Ce3Pt3Bi4 (I-43d): theory against experiment

Lattice constant a. Calculations give 9.908 Å with DFT-PBEsol. Measurements give 10.051 Å (cubic Y3Sb4Au3 type, XRD).

Band gap. Calculations give 0.00 eV with DFT-r2SCAN, 0.00 eV with DFT-HSE06 and 0.00 eV with r2SCAN+rVV10. Measurements give 0.01 eV (roughly, a Kondo gap, at an unstated temperature) and 0.01 eV (cubic Y3Au3Sb4 type, small hybridization gap, from transport, activation-type resistivity).